| crystal | space group | system | functional | result | expt. |
|---|---|---|---|---|---|
| Mn2P | P-62m | - | SevenNet-0 (machine-learned potential) | volume 11.6 Å³ per atom | volume = 12.26 Å³/atom (diffraction) |
| Cd4SSe2Te | Pm | -2% biaxial strain in the (001) plane | r2SCAN | m_e* 0.11 m₀ | - |
| Ta2O5 | Cmmm | -1% biaxial strain in the (100) plane | PBE | calculated smallest valence-to-conduction band gap at the same k-point 2.796 eV | unstrained Ta2O5 (Amm2): band gap = 4.0 eV (powder, diffuse reflectance) |
| ScH2 | #225 | at the lattice parameters of TiH2 | PBEsol | electronic density of states near the Fermi level (within about 0.2 eV) 0.189 states/eV per atom; average Fermi velocity 6.537 10⁵ m/s | - |